[PBEsol+D3] In2GaP3 (Imm2), +1.6% [010] uniaxial strain, lateral dimensions fixed: hole mass (harmonic mean over directions) = 0.146 m_e, energy relative to the unstrained cell = 2.347 meV/atom, uniaxial stress, positive in tension = 2.070 GPa
[PET-OMat-S (machine-learned potential)] β-Si3N4, uniaxial [1-100] strain of -1.2%: volume = 10.6 Å³/atom; vs observed: unstrained Si3N4 (P63/m): volume 10.39 Å³/atom (150 K, diffraction)
[PET-OMat-S (machine-learned potential)] Ni2AgSn (Fm-3m): volume = 14.7 Å³/atom
[SevenNet-0 (machine-learned potential)] Zr3TiO8 (Amm2): energy of formation = -3.21 eV/atom